- rhombohedral LaAlO3 [R-3c], temperature: 300: PBEsol phonon thermal conductivity κph in the best heat-conducting direction at room temperature (Boltzmann transport, PBEsol functional) 9.07 W m-1 K-1, PBEsol-BTE mean phonon thermal conductivity at room temperature neglecting phonon-isotope scattering 7.72 W m-1 K-1, four-phonon scattering fraction for heat-carrying phonons at room temperature (BTE, PBEsol) 10.0 %, phonon mean free path at 50% cumulative lattice thermal conductivity at room temperature (BTE, PBEsol) 3.3 nm, lattice thermal conductivity along the a axis at room temperature from the Boltzmann transport equation with the PBEsol functional 7.03 W m-1 K-1, PBEsol phonon thermal conductivity in the b direction at room temperature from Boltzmann transport theory 7.03 W m-1 K-1 [measured: thermal conductivity 9 W/(m K) (295 K)]
- Cu2GaAlS4 [I-4], temperature: 300: PBEsol phonon thermal conductivity κph in the best heat-conducting direction at room temperature (Boltzmann transport, PBEsol functional) 11.06 W m-1 K-1, PBEsol-BTE mean phonon thermal conductivity at room temperature neglecting phonon-isotope scattering 10.92 W m-1 K-1, four-phonon scattering fraction for heat-carrying phonons at room temperature (BTE, PBEsol) 14.0 %, phonon mean free path at 50% cumulative lattice thermal conductivity at room temperature (BTE, PBEsol) 267.2 nm, lattice thermal conductivity along the a axis at room temperature from the Boltzmann transport equation with the PBEsol functional 11.06 W m-1 K-1, PBEsol phonon thermal conductivity in the b direction at room temperature from Boltzmann transport theory 11.06 W m-1 K-1
- ZnO, temperature: 300: PBEsol phonon thermal conductivity κph in the best heat-conducting direction at room temperature (Boltzmann transport, PBEsol functional) 50.10 W m-1 K-1, PBEsol-BTE mean phonon thermal conductivity at room temperature neglecting phonon-isotope scattering 50.73 W m-1 K-1, four-phonon scattering fraction for heat-carrying phonons at room temperature (BTE, PBEsol) 16.1 %, phonon mean free path at 50% cumulative lattice thermal conductivity at room temperature (BTE, PBEsol) 125.9 nm, lattice thermal conductivity along the a axis at room temperature from the Boltzmann transport equation with the PBEsol functional 43.77 W m-1 K-1, PBEsol phonon thermal conductivity in the b direction at room temperature from Boltzmann transport theory 43.77 W m-1 K-1 [measured: thermal conductivity 60 W/(m K) (wurtzite, in the basal plane)]
- Ba2ZnSe3 [Pnma], temperature: 300: PBEsol phonon thermal conductivity κph in the best heat-conducting direction at room temperature (Boltzmann transport, PBEsol functional) 1.88 W m-1 K-1, PBEsol-BTE mean phonon thermal conductivity at room temperature neglecting phonon-isotope scattering 1.33 W m-1 K-1, four-phonon scattering fraction for heat-carrying phonons at room temperature (BTE, PBEsol) 7.0 %, phonon mean free path at 50% cumulative lattice thermal conductivity at room temperature (BTE, PBEsol) 18.6 nm, lattice thermal conductivity along the a axis at room temperature from the Boltzmann transport equation with the PBEsol functional 1.01 W m-1 K-1, PBEsol phonon thermal conductivity in the b direction at room temperature from Boltzmann transport theory 1.88 W m-1 K-1
- BaBAsO5 [P3121], temperature: 300: PBEsol phonon thermal conductivity κph in the best heat-conducting direction at room temperature (Boltzmann transport, PBEsol functional) 2.58 W m-1 K-1, PBEsol-BTE mean phonon thermal conductivity at room temperature neglecting phonon-isotope scattering 1.41 W m-1 K-1, four-phonon scattering fraction for heat-carrying phonons at room temperature (BTE, PBEsol) 26.0 %, phonon mean free path at 50% cumulative lattice thermal conductivity at room temperature (BTE, PBEsol) 2.8 nm, lattice thermal conductivity along the a axis at room temperature from the Boltzmann transport equation with the PBEsol functional 0.78 W m-1 K-1, PBEsol phonon thermal conductivity in the b direction at room temperature from Boltzmann transport theory 0.78 W m-1 K-1
- SrY2O4 [Pnma], temperature: 300: PBEsol phonon thermal conductivity κph in the best heat-conducting direction at room temperature (Boltzmann transport, PBEsol functional) 6.32 W m-1 K-1, PBEsol-BTE mean phonon thermal conductivity at room temperature neglecting phonon-isotope scattering 3.90 W m-1 K-1, four-phonon scattering fraction for heat-carrying phonons at room temperature (BTE, PBEsol) 12.0 %, phonon mean free path at 50% cumulative lattice thermal conductivity at room temperature (BTE, PBEsol) 17.1 nm, lattice thermal conductivity along the a axis at room temperature from the Boltzmann transport equation with the PBEsol functional 2.75 W m-1 K-1, PBEsol phonon thermal conductivity in the b direction at room temperature from Boltzmann transport theory 6.32 W m-1 K-1 [measured: thermal conductivity 7.6 W/(m K) (polycrystal, 300 K, 98.8% dense, laser flash)]